DFT results

When orthorhombic ordered Ba$_{0.5}$Sr$_{0.5}$CaSn in Pmn2$_1$ is calculated with PBEsol, the volume is 35.2 Å^3/atom.
When rhombohedral CdIn$_2$SiO$_6$ in R3 is calculated with WC, the volume is 11.5 Å^3/atom.
When RbBiSTe in R3m is calculated with LDA, the volume is 31.7 Å^3/atom.
When rhombohedral Ba$_2$SrLu$_4$O$_9$ in R3 is calculated with r2SCAN, the volume is 15.8 Å^3/atom.
We ran HSE06 on WRu in P4/nmm and found that its volume is 14.7 Å^3/atom.
We ran PBEsol on defect zinc-blende Si$_3$P$_4$ and found that its volume is 18.2 Å^3/atom.
We ran r²SCAN+D3(BJ)-ATM on rhombohedral ordered Sn$_{0.3}$Ge$_{0.1}$Si$_{0.6}$ in R3m and found that its volume is 24.3 Å^3/atom.
We ran HSE06 on orthorhombic ordered Ba$_{0.5}$Ca$_{0.5}$BiO$_2$I in Amm2 and found that its volume is 23.7 Å^3/atom.
We ran r²SCAN+D3(BJ) on monoclinic SrBi$_2$O$_4$ in C2/m (+0.75% biaxial strain in the (100) plane) and found that its volume is 18.1 Å^3/atom.
We ran SevenNet-0+D3(BJ) (machine-learned potential) on tetragonal SrMgSb in I4/mmm and found that its volume is 29.0 Å^3/atom.
We ran vdW-DF2 on trigonal HfSSe in P3m1 (at 6 GPa) and found that its volume is 22.9 Å^3/atom.
Experimentally, KNbO3 (P4mm) has a volume of 12.98 Å³/atom (diffraction). We ran r2SCAN on KNbO3 in P4mm and found that its volume is 13.0 Å^3/atom.
When tetragonal NbRu$_5$Si$_4$ in P4/mmm is calculated with PET-MAD-S 1.6 (machine-learned potential), the volume is 13.0 Å^3/atom.
When trigonal RbScHgBr$_6$ in P312 is calculated with LDA (remark: doubtful: it relaxed to a cell whose proportions differ from the given one's by over 8%), the volume is 30.9 Å^3/atom.
When monoclinic AuAg$_4$In in P2/m is calculated with MACE-MPA-0 (machine-learned potential), the volume is 18.7 Å^3/atom.
Experimentally, MgO (Fm-3m) has a volume of 9.33 Å³/atom (298 K, diffraction). We ran PET-OMAD-S (machine-learned potential) on MgO in P42/mnm and found that its volume is 12.5 Å^3/atom.
We ran PBEsol on tetragonal ordered CsNa$_{0.5}$Li$_{0.5}$Se in P$\bar{4}$m2 and found that its volume is 30.5 Å^3/atom.
We ran TM on rhombohedral Mg$_3$MnSe$_2$Te$_2$ in R3m (remark: not the ground state) and found that its volume is 28.8 Å^3/atom.
We ran LDA on Li2Pb2Se3 in C2/m and found that its volume is 23.4 Å^3/atom.
When tetragonal Cd$_2$PtAg in P4/mmm is calculated with SCAN+rVV10, the volume is 17.4 Å^3/atom.
When hexagonal ZrNiCdAl in P$\bar{6}$m2 is calculated with PBEsol, the volume is 16.9 Å^3/atom.
We ran AFQMC on zinc-blende SnC in F$\bar{4}$3m and found that its volume is 15.9 Å^3/atom.
We ran HSE06 on tetragonal Ti$_2$PdPtZn$_2$In$_2$ in P$\bar{4}$m2 and found that its volume is 16.5 Å^3/atom.
When monoclinic Ge$_4$F$_4$I$_3$Br in Cm is calculated with r²SCAN+rVV10, the volume is 24.7 Å^3/atom.